Calculated properties

* molybdenum trichloride (Pm-3m), at 0.5 GPa: MS-PBEl volume 27.4 A^3/atom; vs measured: MoCl3 (C2/c) at ambient pressure: volume 22.32 Å³/atom (diffraction)
* Ni2PdAgIn2 (Amm2): MACE-MPA-0 (machine-learned potential) volume 18.5 A^3/atom